Calculations on SrAuAs [P-6m2] (at 0.5 GPa) with DFT-PBEsol yield an electronic density of states near the Fermi level (within about 0.2 eV) of 0.161 states/eV per atom.
With DFT-PBEsol, we obtain for rhombohedral Zn3Be2S5 [No. 160] (uniaxially strained by +1.2% along [0001]) a volume of 17 A^3/atom.
Calculations on 9R perovskite barium metasilicate (biaxial ε_∥ = +0.75%, (0001) plane) with DFT-HSE06 yield a unit cell dimension a of 5.576 Å, a c-axis lattice parameter of 19.90 Å, a ρ of 5.951 g/cm³, an average nearest-neighbor distance ⟨d_NN⟩ of 2.009 Å, a minimum first-shell coordination distance d_min of O of 1.786 Å and a longest O–neighbour distance in the first coordination sphere of 1.864 Å. In the lab, unstrained BaSiO3 (monoclinic) shows a density of 4.4 g/cm³.
With LAK, we obtain for tetragonal Nb3TaK4N8 [No. 81] (remark: doubtful: it includes the strain energy of another functional's geometry) an E_form of -1.0 eV/atom.
Calculations on rhombohedral BiScMg2O6 [No. 146] with DFT-PBEsol yield a modulus of rigidity (Hill average) of 79.44 GPa, a Hill-averaged Young's modulus of 201.9 GPa, a C11 of 263.2 GPa, a C12 of 109.4 GPa and a C13 of 89.36 GPa.
With DFT-PBEsol, we obtain for cubic CuCo4Se8 [No. 216] (biaxial ε_∥ = -0.5%, (111) plane) an electronic density of states near the Fermi level (within about 0.4 eV) of 0.536 states/eV per atom, an elastic strain energy of 0.172 meV atom⁻¹ and a direction-averaged in-plane stress σ_ip (positive for tension) of -0.336 GPa.
With MS-B86bl, we obtain for orthorhombic silver(II) fluoride (AgF2) [No. 71] (+4.5% (010) biaxial strain, out-of-plane dimension fixed) a calculated E_gap of 0.0 eV. Experimentally, unstrained AgF2 (alpha-AgF2, Pbca) has a band gap of 2.2 eV (ceramic, spectroscopic ellipsometry).
Calculations on orthorhombic SnPbS2 [No. 38] (in the unit cell of PbSnSe2) with v2-sregTM yield a m_e* of 0.20 m₀.